## AgCuCl2 in P4/mmm
DFT-PBE results
remark: without LO-TO splitting
highest phonon wavenumber at q = 0 (without LO–TO splitting): 205 cm⁻¹

## SiGe in P21/m, #11, under biaxial strain of +2.4% in the (001) plane
DFT-r2SCAN results
remark: without LO-TO splitting
highest phonon wavenumber at q = 0 (without LO–TO splitting): 477 cm⁻¹
experiment: Si0.5Ge0.5 (diamond-type random alloy, Fd-3m): highest zone-centre phonon 490 cm⁻¹ (film, 300 K, Raman scattering)